Simulation summary

Crystal & Space group & System & Theory & Result & measured \\
\hline
NaOH & P21/c & - & r2SCAN+rVV10 & magnetic moment 0.00 Bohr magnetons per atom & - \\
TaNiPd4Au4 & Cmmm & - & PBEsol & calculated density 15.75 g cm⁻³; formation energy with respect to competing phases 2 meV atom⁻¹; electronic density of states at the Fermi level N(E$_F$) 0.43 per eV per atom & - \\
Ag$_2$HgSiSe$_4$ & I$\bar{4}$ & - & r2SCAN+rVV10 & ΔH$_f$ -0.30 eV per atom & - \\
Rb$_2$SnTe$_4$ & P$\bar{1}$ & - & r2SCAN+rVV10 & bulk modulus B$_0$ 12 GPa & - \\
calcite-type AlBO3 & R-3c & - & r²SCAN & volume 7.9 Å^3/atom & volume = 7.91 Å³/atom (diffraction) \\
Sr$_2$CO$_4$ & Pnma & - & G0W0 from r2SCAN & calculated E$_g$^QP (G₀W₀) 8.48 eV & - \\
Hf$_4$Si$_3$As$_5$ & Pm & - & r²SCAN & ΔH$_f$ -0.76 eV per atom & - \\
Zn$_5$Ga$_2$O$_8$ & R3m & - & r²SCAN & calculated density 5.85 g cm⁻³; cohesive energy E$_c$ 4.14 eV per atom & - \\
KNa$_2$Cu$_2$AgP$_2$ & C2/m & - & r2SCANh & volume 20.7 Å^3/atom & - \\
IrCu & C2/m & - & r²SCAN & volume 12.9 Å^3/atom & - \\
half-Heusler titanium cobalt antimonide & - & - & r²SCAN & ΔH$_f$ -0.65 eV per atom & - \\
ScGe$_2$ (scandium digermanide) & Cmcm & (061) surface & LDA & electron work function 4.20 eV & - \\